formula, space group, system, theory, remark, volume per atom [Å^3/atom], experimental value
RuTiHf2, No. 123, biaxially strained by -0.75% in the (001) plane, GGA-PBEsol, -, 17.7, -
C4H8N2O3, No. 4, under 3 GPa pressure, HSE06+D3, -, 7.2, "C4H8N2O3 (P21) at ambient pressure: volume = 8.03 Å³/atom (90 K, diffraction)"
LiPt2, Fd-3m, -, HSE, -, 16.7, volume = 18.29 Å³/atom (diffraction)
Lu3O, No. 193, biaxially strained by +1.6% in the (10-10) plane, r²SCAN+SOC, -, 21.8, -
AlBP2, R3m, -, PET-MAD-S 1.6 (machine-learned potential), -, 15.9, -
SbNO2F6, No. 65, -, rev-vdW-DF2, -, 13.5, -
fcc Sn, -, -, AM05, "doubtful: the k-mesh, or the interpolation on it, may be too coarse", 26.5, Sn (I41/amd): volume = 27.05 Å³/atom (diffraction)
Cd2SeTe, No. 156, -, bond-order (force field), -, 30.7, -